DFT results

| formula | space group | case | lab value | functional | remark | result |
|---|---|---|---|---|---|---|
| La-Lu-Ru-Ni compound LaLu5Ru4Ni2 | I4/mmm | - | - | BEEF-vdW | - | formation energy -0.42 eV per atom |
| HfMnRhCo | F-43m | - | - | OFR2 | - | magnetic moment 1.26 μB/atom |
| lead(II) telluride | P6_3/mmc | -1% [0001] uniaxial strain | unstrained PbTe (Fm-3m): refractive index 5.5 (infrared) | PBEsol0 | - | strong-absorption edge at α = 10 × 10⁴ cm⁻¹ 2.245 eV; reflectance (589 nm) 46.41 %; real refractive index (589 nm) 5.266; extinction coefficient κ (λ = 589 nm) 0.198; real refractive index (193 nm) 0.720; extinction coefficient κ (λ = 193 nm) 2.238 |
| arsenic monoselenide | P2_1/c | - | - | r2SCAN+D3(BJ) | - | calculated direct band gap 1.652 eV |
| titanium tantalum selenide (TiTa2Se4) | C2/m | - | - | DFT (r2SCAN) | - | magnetic moment 0.19 μB/atom |
| mercury aluminum telluride (HgAl2Te4) | P-42m | - | - | hybrid DFT (HSE06) | - | C33 44.65 GPa; C44 20.98 GPa; Hill-averaged Poisson ratio 0.272; vL (polycrystal) 3.194 km s⁻¹; isotropic aggregate VS 1.789 km s⁻¹; Debye temperature ΘD from the average sound velocity 185.4 K |
| famatinite-type Cu3SbSe4 | - | +1% [001] uniaxial strain | - | OFR2 | - | D(E) averaged from about 0.2 eV below to about 0.2 eV above EF 0.325 states/eV per atom; strain energy 0.038 meV atom⁻¹; uniaxial tensile stress (negative in compression) 0.396 GPa |
| yttrium platinum silicide (YPt2Si) | P6_3/mmc | - | - | PET-OMat-S (machine-learned potential) | - | C44 59.83 GPa; Hill-averaged Poisson ratio 0.335; vL (polycrystal) 4.204 km s⁻¹; isotropic aggregate VS 2.092 km s⁻¹; Debye temperature ΘD from the average sound velocity 264.6 K |
| lithium yttrium titanium oxide (LiYTi2O6) | R3 | +0.5% [11-20] uniaxial strain | - | DFT-PBEsol | - | V/N 10.8 Å3/atom |
| ZrSe2 | R-3m | - | - | DFT (LDA) | - | formation energy -1.34 eV per atom |
| zinc vanadium aluminum oxide (ZnVAlO4) | Imma | FM spin arrangement | - | DFT (r2SCAN) | - | formation energy -2.67 eV per atom |
| MgPtSn | F-43m | - | - | hybrid DFT (HSE06) | - | bulk modulus B0 102 GPa |
| C18H16N4O2 | P-1 | 6 GPa | - | DD-RSH-CAM | - | calculated E_gap 3.10 eV |
| In3AlP2Sb2 | Amm2 | -2% [100] uniaxial strain | - | PBE0 | - | calculated direct band gap 1.292 eV |
| In5Ga2PSb6 | R3m | -2% biaxial strain in the (0001) plane | - | vdW-DF2 | - | calculated E_gap 0.00 eV |
| La2Zn2SiGe | P-6m2 | - | - | PET-OMat-S (machine-learned potential) | - | VRH shear modulus G 52.48 GPa; Hill Young's modulus EH 126.8 GPa; C11 154.3 GPa; C12 41.10 GPa; C13 42.78 GPa; C33 102.1 GPa |
| InGaSb2 | Cmmm | - | - | DFT-PBEsol | - | formation energy 0.09 eV per atom |
| HfTiV2N4 | Pmm2 | +0.8% uniaxial strain along [001] | - | DFT (r2SCAN) | - | lattice parameter along the a axis 3.018 Å; unit-cell parameter b 4.271 Å; c 6.055 Å; ρ_calc 8.178 g/cc; average nearest-neighbor distance ⟨dNN⟩ 2.082 Å; minimum first-shell distance around Ti 2.060 Å |
| mercury nitride (HgN2) | C2/m | - | - | DFT (LDA) | - | CBM effective mass 0.18 m0 |
| C8H6Cl2N2 | Pca2_1 | - | - | r2SCAN+rVV10 | doubtful: it includes the strain energy of another functional's geometry | formation energy -0.13 eV per atom |
| potassium tin arsenide (K2SnAs2) | Ibam | - | - | DFT (r2SCAN) | - | ρ_calc 3.390 g/cc; average nearest-neighbor distance ⟨dNN⟩ 2.933 Å; lattice parameter along the a axis 7.253 Å; unit-cell parameter b 13.52 Å; c 6.926 Å; average distance from the Sn site to its 4 nearest neighbors 2.638 Å |
| Fe-Ir compound Fe5Ir | Amm2 | - | - | hybrid DFT (HSE06) | doubtful: it includes the strain energy of another functional's geometry | formation energy 0.39 eV per atom |
| NaLiB2C2 | P-6m2 | +3% uniaxial strain along [0001] | - | MS2 | - | mh* (harmonic average over directions) 0.622 m0 |
| 3R-molybdenum(IV) sulfide | R3m | +3% shear deformation between [1-100] and [0001] | unstrained MoS2 (2H, P63/mmc): hole mass 0.8 m_e (in the basal plane, 20 K, ARPES) | v2-sregTM | - | mh* (harmonic average over directions) 0.791 m0 |